DFT results

Within GGA-PBEsol, Pd3Ru in Imm2 is found to have a mean distance from Pd to its 12 nearest neighbours of 2.722 Å.
HfGeO4 in I41/a was studied in GGA-PBEsol, where its volume equals 10.3 Å³/atom. Experiment gives it a volume of 10.34 Å³/atom (diffraction).